Simulation summary

* MgAgP (space group Pnma), +1.5% equibiaxial strain in (001): PBE lattice constant a 6.950 Å, lattice constant b 4.055 Å, lattice constant c 7.666 Å, density 5.017 g/cm³, mean distance to the nearest neighbour 2.568 Å, shortest distance from P to its first shell of neighbours 2.534 Å
* ordered Ga$_{0.5}$Al$_{0.5}$As (space group Cm), +1.5% [100] uniaxial strain, lateral dimensions fixed: GFN1-xTB (tight binding) energy relative to the unstrained cell 1.724 meV/atom, uniaxial stress, positive in tension 1.597 GPa
* In$_6$MoO$_{12}$ (space group R$\bar{3}$): PET-OMAD-S (machine-learned potential) elastic constant C44 72.86 GPa, Poisson's ratio (Hill average) 0.319, longitudinal speed of sound in a polycrystal 5.937 km/s, transverse speed of sound in a polycrystal 3.059 km/s, elastic Debye temperature 441.5 K
* LiFeS$_2$O$_8$ (space group C2/m), +1.5% equibiaxial strain in (100): PBEsol magnetic moment 0.4 μB/atom
* CaAl$_2$HfO$_6$ (space group P4/mmm): MACE-MPA-0+D3(BJ) (machine-learned potential) shear modulus (Hill average) 125.1 GPa, Young's modulus (Hill average) 310.5 GPa, elastic constant C11 352.4 GPa, elastic constant C12 129.3 GPa, elastic constant C13 113.7 GPa, elastic constant C33 382.2 GPa
* WCu$_5$ (space group P6$_3$22), at a pressure of 9 GPa: LAK density of states within about 0.4 eV of the Fermi level 0.556 states/eV per atom
* Sb2SeTe2, sheet, -1.5% biaxial strain in its plane: r2SCAN (remark: doubtful) electron affinity 4.4 eV
* HfTa$_4$C$_5$ (space group C2/m), uniaxially strained by -2.4% along [010]: PBEsol longest distance from Hf to its first shell of neighbours 2.262 Å, mean transverse strain 0.588 %
* ordered Si$_{0.5}$Ge$_{0.5}$ (space group Pmma), -2% equibiaxial strain in (100): Tersoff (force field) (remark: without LO-TO splitting) highest zone-center phonon 524 cm-1 [experiment: Si0.5Ge0.5 (diamond-type random alloy, Fd-3m): highest zone-centre phonon = 490 cm⁻¹ (film, 300 K, Raman scattering)]
* In$_2$Hf$_2$O$_7$ (space group C2/m), cell parameters taken from In$_2$Ge$_2$O$_7$: PBEsol (remark: doubtful) hole mass (harmonic mean over directions) 1.517 m_e
* ordered InTe$_{0.5}$Se$_{0.5}$, 2D sheet: r2SCAN mean in-plane Young's modulus of the sheet 48.51 N/m
* ordered WS$_{1.5}$Se$_{0.5}$ (space group P$\bar{3}$m1), P$\bar{3}$m1-type order, 5% pairs of dissimilar atoms: PET-MAD-S 1.6 (machine-learned potential) (remark: doubtful: it includes the strain energy of another functional's geometry) energy relative to the P3m1 order 1.232 meV/atom